formula  symmetry  method  magnetic moment [μB per atom]  measured
rhombohedral CrGeTe3  R-3, no. 148  r2SCAN+rVV10  0.60  saturation moment per atom = 0.6 μB (layered van der Waals honeycomb, single crystal, 2 K, isothermal magnetization)